## ZrY2O5 (C2/c), neutral Zr-on-Y antisite defect, simulation box of 32 atoms
DFT (r2SCAN) results
average outward breathing displacement of the defect's nearest neighbours: -0.112 Å
maximum displacement of a host atom from its unrelaxed position: 0.205 Å

## YInO3 (Pnma), Sb substituting for In, 1 in 8
DFT (LDA) results
theoretical maximum gap around the Fermi energy: 1.613 eV
theoretical HOMO-LUMO gap: 1.613 eV
experiment: undoped YInO3 (P63cm): band gap 3.8 eV (powder, diffuse reflectance edge)